Simulation summary

## DyPd2In in Fm-3m
PBEsol+U results
mean atomic volume: 19.0 Å³/atom
experiment: volume = 18.97 Å³/atom (diffraction)

## PdCu<sub>5</sub>Ag<sub>3</sub> in Imm2
N12 results
mean atomic volume: 13.9 Å³/atom

## TlInCl<sub>6</sub> in C2
rev-vdW-DF2 results
mean atomic volume: 27.3 Å³/atom

## BaGaGe in P-6m2
hybrid DFT (HSE06) results
mean atomic volume: 27.9 Å³/atom

## ordered CaS<sub>0.8</sub>Se<sub>0.2</sub> in C2/m
DFT-PBEsol results
mean atomic volume: 23.0 Å³/atom

## Te2SeSO8 in Cm
DFT-PBEsol results
mean atomic volume: 15.0 Å³/atom

## A15 V<sub>3</sub>Al
SevenNet-l3i5 (machine-learned potential) results
mean atomic volume: 13.9 Å³/atom

## Al2S2Se in I41md
DFT (r2SCAN) results
mean atomic volume: 24.5 Å³/atom

## Ca<sub>4</sub>BiAsO in Cmcm
SevenNet-l3i5+D3(BJ) (machine-learned potential) results
mean atomic volume: 24.3 Å³/atom

## Zn7S3Te2Se2 in Imm2
MACE-MPA-0 (machine-learned potential) results
mean atomic volume: 23.7 Å³/atom

## Cd<sub>2</sub>ZnSe<sub>3</sub> in P31m
Stillinger-Weber (force field) results
mean atomic volume: 26.0 Å³/atom

## Nb<sub>3</sub>V<sub>3</sub>C<sub>4</sub> in Amm2
hybrid DFT (HSE06) results
mean atomic volume: 10.6 Å³/atom

## PtNi3 in R-3m
DFT (r2SCAN) results
mean atomic volume: 11.9 Å³/atom

## Y<sub>4</sub>Co<sub>3</sub>Ga in Pmm2
PET-OMat-S (machine-learned potential) results
mean atomic volume: 21.1 Å³/atom

## Ta<sub>2</sub>Te<sub>2</sub>Se in C2/m
rVV10 results
mean atomic volume: 25.6 Å³/atom

## BaAu<sub>2</sub>GeTe<sub>4</sub> in I222
DFT (r2SCAN) results
mean atomic volume: 34.2 Å³/atom